First-principles data

## w-BN
HSE06@PBE results
theoretical bandgap: 6.6 eV
measured: BN (hexagonal layered, P63/mmc): band gap = 6.08 eV (two-photon excitation spectroscopy)